[r2SCAN meta-GGA] Na₂AuBi [Cmcm, No. 63]: lowest formation energy of an AB + BA antisite defect pair = 1.01 eV
[r²SCAN+rVV10] La₃SnSi [I4/mcm, No. 140] (remark: the magnetic order is undecided): maximum magnetic moment on an individual atom = 0.20 Bohr magnetons, magnetization = 0.04 T, spin polarization ratio at the Fermi energy (absolute value) = 7 %, min(E_non-FM) − EFM = 2 meV per magnetic atom
[r2SCAN meta-GGA] Sc4NiIr3 [I4/mmm]: mass density = 10.33 g cm⁻³, formation energy ΔEcp relative to the most competing phases = 3 meV atom⁻¹, cohesive energy = 6.24 eV per atom, D(EF) = 0.40 per eV per atom
[r2SCAN meta-GGA] Ti₂FeCoSb₂ [R3m, No. 160]: magnetic moment per atom = 0.17 Bohr magnetons per atom
[r²SCAN+rVV10, against HSE06's band edges] AgCd₂AlTe₄ [I4̄2m, No. 121], interstitial iron (Feᵢ): donor energy level below the bottom of the conduction band = 0.27 eV, acceptor ionisation energy (EA − EV) = 1.73 eV, deepest defect transition level, from the nearer of the VBM and CBM = 0.44 eV
[r2SCAN meta-GGA] Sc₅SiTe₅(1 0 1) [C2/m, No. 12]: E_vac − EF = 4.02 eV
[r2SCAN meta-GGA] SrNb2O4 [Pbcm]: Eb (hydrogenic acceptor) = 76.4 meV, hydrogenic acceptor radius = 8.3 Å, ε_static (point-charge screening) = 11.4
[r2SCAN meta-GGA] beta-SrSi2 [I41/amd], (110) surface: E_vac − EF = 3.38 eV
[r2SCAN meta-GGA] MgAl₂O₄ [Imma, No. 74]: magnetic moment per atom = 0.00 Bohr magnetons per atom
[r2SCAN meta-GGA] MgZr₃N [Pm3̄m, No. 221], interstitial iron (Feᵢ): single-atom iron binding energy in the host = -2.16 eV, change in cell volume induced by one extra iron atom = 7.2 Å^3, change in the cell's net magnetic moment due to a single iron interstitial = 0.00 Bohr magnetons
[r2SCAN meta-GGA] CeNi₂GeN [Cmcm, No. 63]: mass density = 8.30 g cm⁻³, formation energy ΔEcp relative to the most competing phases = -14 meV atom⁻¹, cohesive energy = 5.24 eV per atom, D(EF) = 0.47 per eV per atom
[RPBE] InAl4Sb5 [I-4], (120) surface, slab: large: ΔE_H (RPBE) = 0.63 eV
[DD-r²SCANH with spin-orbit coupling] CuCd₂AlTe₄ [I4̄2m, No. 121]: bandgap difference (lowest direct − fundamental, DD-r2SCANH) = 0.00 eV
[r2SCAN meta-GGA] Ba₄HfO₆ [R3̄c, No. 167], interstitial boron (Bᵢ): single-atom boron binding energy in the host = -2.59 eV, change in cell volume induced by one extra boron atom = 18.2 Å^3, change in the cell's net magnetic moment due to a single boron interstitial = 1 Bohr magnetons
[r2SCAN meta-GGA] AgAlGeTe₄ [I4̄, No. 82]: shear modulus μ = 17 GPa, Young's modulus = 43 GPa
[r²SCAN, without spin-orbit coupling, at 300 K] CdAlAsSe [Pca2₁, No. 29]: electron effective mass for density of states calculations = 0.13 m₀, hole density-of-states effective mass = 0.90 m₀
[r2SCAN meta-GGA] Sc₂Co₂Al [Immm, No. 71]: mean energy for a set of vacant lattice sites = 1.92 eV
[r²SCAN+D4] Nb₂Te [C2/m, No. 12]: mass density = 8.40 g cm⁻³, formation energy ΔEcp relative to the most competing phases = 44 meV atom⁻¹, D(EF) = 0.44 per eV per atom
[PBEsol ΔSCF, scaled to measurement] Cs₃Sr₂F₇ [I4/mmm, No. 139]: est. first 4f-to-5d transition energy of Ce(III) in absorption = 4.11 eV
[r2SCAN meta-GGA] In₇GaSi₈O₂₈(1 0 0) [C2, No. 5]: VBM depth below vacuum = 8.11 eV
[the study of doping limits (r²SCAN+rVV10, against HSE06's band edges)] MgGeSb₂ [I4̄2d, No. 122]: n-type doping limit below the conduction band minimum = 0.133 eV, p-type doping limit relative to the valence band maximum = -0.10 eV
[an optimally tuned hybrid (PBE-based, with a spin-orbit correction)] LuYO₂(O₂) [Cm, No. 8]: calculated difference between the minimum direct gap and the fundamental gap with the optimally tuned hybrid functional = 0.16 eV
[r2SCAN meta-GGA] NiAs-type PtSn [P6₃/mmc, No. 194]: average volume per atom = 20.3 Å3/atom [experiment: volume = 19.81 Å³/atom (diffraction)]
[HSE06 hybrid DFT] BaZn2O3 [Cmc21]: HSE06 conduction-band complexity factor = 1, minimum eigenvalue of the electron effective mass tensor at the HSE06 level = 0.33 m₀, HSE06 electron effective mass along the heaviest direction = 0.34 m₀, minimum same-k energy spacing from the lowest conduction band to the next near the conduction band minimum in HSE06 = 1.42 eV, assured HSE06 conduction-band complexity factor = 1, assured HSE06 electron DOS effective mass = 0.33 m₀
[r²SCAN+rVV10] Nb₂Si [I4/mcm, No. 140]: shear modulus μ = 110 GPa, Young's modulus = 279 GPa
[r2SCAN meta-GGA] PrZnGe(112̄8) [P6₃/mmc, No. 194]: specific surface energy = 1.19 J/m²
[r²SCAN+rVV10] ZnB2Se4 [I-4]: calculated bandgap = 2.66 eV
[the study of a defect in HSE06 (with r²SCAN's lattice and size correction)] CaTi₃O₇ [Pnma, No. 62], chlorine on the oxygen site (Cl_O): EC − ED (HSE06) = 1.32 eV, deepest defect energy level above the VBM or below the CBM, whichever is closer (DFT-HSE06) = 1.32 eV
[r2SCAN meta-GGA] MgAlSi(2 1 0) [Pnma, No. 62] (remark: on (210), N next to Mg, H to Si): energy barrier for NH₃ dissociation from the molecularly adsorbed state (r²SCAN) = 1.23 eV, DFT-r2SCAN reaction barrier for NH₃ dissociation starting from the free molecule and clean surface = 0.24 eV, DFT-r2SCAN transition-state energy for bond cleavage in NH₃ = 0.237 eV
[r2SCAN meta-GGA] La₁₆NiSi₁₁(0 0 1) [P4̄, No. 81], NSP calculation: specific surface energy = 0.91 J/m²
[HSE06 hybrid DFT] CuGa₈(BF₄)₇F₄ [P1, No. 1]: calculated bandgap = 2.37 eV
[r2SCAN meta-GGA] BaPbO₂ [C2/c, No. 15]: elongation of the equilibrium crystal habit = 1.31, flatness of the minimum-surface-energy crystal shape = 1.17, Wulff area fraction of the main facet family = 31 %, ⟨γ⟩_Wulff = 0.32 J/m², formation energy of a 5 nm nanoparticle = -1.982 eV per atom, equilibrium morphology sphericity = 0.872